{"compound": "CoAu7", "space_group": "Fm-3m", "method": "r²SCAN", "remark": "not the ground state", "electronic DOS in a window of about ±0.2 eV centered on the Fermi energy [states/eV per atom]": 0.309, "spin polarisation of the electronic states near the Fermi level [%]": -4.93, "elastic stiffness coefficient c11 [GPa]": 178.9, "elastic stiffness coefficient c12 [GPa]": 140.3, "maximum spin magnetic moment on a single atom [μB]": 2.112}
{"compound": "FeY2C2", "space_group": "C2/m", "system": "+3% biaxial (001) strain at constant perpendicular cell length", "method": "r²SCAN", "remark": "doubtful: the cells may be in different spin or electronic states, so their differences needn't come from the stated change", "net magnetic moment μ [Bohr magnetons per atom]": 0.31}
{"compound": "NbTa4C4", "space_group": "I4/m", "method": "MACE-MPA-0 (machine-learned potential)", "bulk modulus B_0 [GPa]": 296}
{"compound": "In3Cu12Fe", "space_group": "P4/mmm", "system": "+4.5% uniaxial deformation along [100]", "method": "HSE12s", "net magnetic moment μ [Bohr magnetons per atom]": 0.22}
{"compound": "KCaHgSb", "space_group": "P-43m", "method": "GGA-PBEsol", "remark": "doubtful", "CBM effective mass [m₀]": 0.38}
{"compound": "Ga2Ir2Fe2NbZr", "space_group": "P-4m2", "method": "GGA-PBEsol", "volume per atom [Å3/atom]": 14.3}
{"compound": "Ti5C4", "space_group": "I4/m", "method": "MACE-MPA-0 (machine-learned potential)", "enthalpy of formation [eV/atom]": -0.86}
{"compound": "Hf2ZrS", "space_group": "Cmcm", "method": "BEEF-vdW", "electronic DOS in a window of about ±0.2 eV centered on the Fermi energy [states/eV per atom]": 0.594}
{"compound": "ScGdP2", "space_group": "R-3m", "method": "GGA-PBEsol", "calculated band gap E_g [eV]": 0.00}
{"compound": "UCo4Sn", "space_group": "F-43m", "system": "+0.5% uniaxial strain along [111]", "method": "PBEsol+SOC", "electronic DOS in a window of about ±0.2 eV centered on the Fermi energy [states/eV per atom]": 1.227, "E_strain [meV atom⁻¹]": 0.224, "uniaxial tensile stress (negative in compression) [GPa]": 1.023}
{"compound": "TiW2S6", "space_group": "P-6m2", "method": "r²SCAN+rVV10", "a-axis lattice constant [Å]": 3.216, "c [Å]": 19.12, "mass density [g/cm³]": 5.892, "mean nearest-neighbour (NN) spacing [Å]": 2.412}
{"compound": "KErS2", "space_group": "P63/mmc", "method": "GGA-PBEsol", "volume per atom [Å3/atom]": 24.8, "experiment": "KErS2 (R-3m): volume 25.17 Å³/atom (296 K, diffraction)"}